| crystal | symmetry | system | lab value | method | remark | result |
|---|---|---|---|---|---|---|
| Li2NiIn | F-43m | - | - | PET-OMat-S (machine-learned potential) | - | longitudinal wave velocity of the polycrystalline aggregate 4.158 km/s; polycrystalline shear wave velocity 2.203 km/s; ΘD (elastic) 298.5 K |
| NbOBrI2 | C2/m | - | - | r²SCAN+D3(BJ) | - | minimum first-shell coordination distance d_min of Nb 1.929 Å; distance from Nb to its farthest first-shell neighbor 1.929 Å |
| UFe4Si4 | I4/m | +3.6% biaxial strain parallel to (001) | - | PBEsol | not the ground state | average DOS within approximately ±0.2 eV of the Fermi level 1.182 states/eV per atom; spin polarization near EF 57.87 %; maximum site-projected spin moment 2.172 μB; E(ε) − E(0) 21.34 meV/atom; mean biaxial stress (tension positive) 6.045 GPa |
| 2Ha-tantalum diselenide | - | uniaxially strained by -2% along [11-20] | - | optB88-vdW | - | average DOS within approximately ±0.2 eV of the Fermi level 0.819 states/eV per atom |
| WMn2Zn | P4/mmm | - | - | r2SCAN | doubtful; without LO-TO splitting | highest Γ-point phonon frequency 222 cm⁻¹ |
| TaIrCo4 | F-43m | -0.75% biaxial strain in the (001) plane | - | LDA | doubtful | E_MAE (easy axis > 0) -0.006 meV/atom; MAE density (easy axis if positive) -0.089 MJ/m³; element-resolved orbital moment for the most magnetic element 0.038 μB; E(ε) − E(0) 1.893 meV/atom; mean biaxial stress (tension positive) -3.754 GPa |
| PbClI | Pnma | - | - | r²SCAN+rVV10 | - | ρ_calc 6.779 g/cm^3; mean nearest-neighbour distance 3.092 Å; cell length b 4.616 Å; lattice constant c 9.630 Å; mean bond length between the Pb site and its 5 nearest neighbours 3.109 Å |
| Al3Sc2In2N7 | I4/mmm | +0.75% biaxial strain parallel to (001) | - | HSE06 | - | calculated band-gap energy 1.8 eV |
| CaCoSb2 | P4/nmm | pressure: 6 GPa | - | PBEsol | - | atomic volume 20 Å^3/atom |
| boron nitride (BN) | P-6m2 | under uniaxial strain of +3% in the [1-100] direction, other dimensions fixed | - | rev-vdW-DF2 | - | E(ε) − E(0) 20.78 meV/atom; uniaxial stress σ (positive in tension) 24.80 GPa |
| Lu2TeS | R3m | - | - | HSEsol+SOC | - | average DOS within approximately ±0.2 eV of the Fermi level 0.114 states/eV per atom; E − E(R-3m) -47.62 meV/atom |
| ZrHfSe2Te2 | P2/m | under uniaxial strain of +3% in the [100] direction, other dimensions fixed | - | r²SCAN+rVV10+SOC | - | E(ε) − E(0) 2.343 meV/atom; uniaxial stress σ (positive in tension) 0.811 GPa |
| Sc4FePd | P4/mmm | - | - | PET-OMat-S (machine-learned potential) | without LO-TO splitting | highest Γ-point phonon frequency 276 cm⁻¹ |
| CaNb2Se6 | C2/m | - | - | PBEsol | - | calculated direct band gap 0.435 eV |
| Sr2BiSbO6 | R-3 | at 4 GPa | - | HSE06 | - | relative volume change -2.800 % |
| W2CoPt4Cu | P4/mmm | - | - | SevenNet-0 (machine-learned potential) | without LO-TO splitting | highest Γ-point phonon frequency 176 cm⁻¹ |
| CaCdNb4O12 | C2/m | - | - | HSE06 | - | calculated band-gap energy 4.9 eV |
| silver dimolybdate (Ag2Mo2O7) | P-1 | -2% biaxial strain parallel to (100) | - | r2SCAN | - | harmonic mean of the directional hole effective masses 1.958 mₑ; E(ε) − E(0) 2.880 meV/atom; mean biaxial stress (tension positive) -1.731 GPa |
| iron(III) sulfide (Fe2S3) | R-3c | - | - | PBEsol | - | atomic volume 13 Å^3/atom |
| La2Au4Zn2AlGa | C222 | strained +1.8% in shear between [100] and [010] | - | HSEsol | doubtful: the k-mesh, or the interpolation on it, may be too coarse | average DOS within approximately ±0.2 eV of the Fermi level 0.520 states/eV per atom |
| CoAl3 | P63/mmc | uniaxially strained by +0.75% along [0001] | - | HSE06 | - | average DOS within approximately ±0.2 eV of the Fermi level 0.141 states/eV per atom; E(ε) − E(0) 0.706 meV/atom; uniaxial stress σ (positive in tension) 2.220 GPa |
| Ga3BP4 | I-42m | - | - | PBEsol+D3(BJ) | - | atomic volume 18 Å^3/atom |
| HfPt2S2Se4 | P3m1 | -0.8% biaxial strain parallel to (0001) | - | r²SCAN+D3(BJ) | - | atomic volume 22 Å^3/atom |
| copper pyroarsenate (Cu2As2O7) | C2/m | - | - | LDA | doubtful: the run may have ended in a false, metastable or unconverged electronic or spin state | average DOS within approximately ±0.4 eV of the Fermi level 0.396 states/eV per atom; maximum site-projected spin moment 0.002 μB |
| SrNb2Se6 | P-31m | - | - | MN12-L | - | calculated direct band gap 1.026 eV |
| wolframite-type NiMoO4 | P2/c | spins 120° spiral | NiMoO4 (C2/m): ordered moment 1.62 μB (for Ni, 1.5 K, neutron powder diffraction) | HSE06 | - | maximum site-projected spin moment 1.683 μB; magnetic energy difference E − E(FM start) -11.14 meV per Ni atom |
| Mn2Li3Au3 | Pmmm | - | - | HSE06 | not the ground state | average DOS within approximately ±0.2 eV of the Fermi level 0.300 states/eV per atom; spin polarization near EF -14.85 %; maximum site-projected spin moment 4.579 μB |
| CN2OTe2 | P212121 | - | - | rev-vdW-DF2 | - | atomic volume 20 Å^3/atom |
| ZrWMn4 | F-43m | - | - | MS2 | - | average DOS within approximately ±0.2 eV of the Fermi level 1.269 states/eV per atom |
| Pd7In | I4/mmm | -3% uniaxial strain along [001] | - | r2SCAN | - | atomic volume 15 Å^3/atom |
| Ni3Cu4 | R3m | - | - | r2SCAN | - | average DOS within approximately ±0.2 eV of the Fermi level 0.712 states/eV per atom; spin polarization near EF -53.87 %; maximum site-projected spin moment 0.732 μB |
| Al4As3Sb | R3m | +1% uniaxial strain along [0001] | - | HSEsol | - | effective mass of electrons 0.31 mₑ |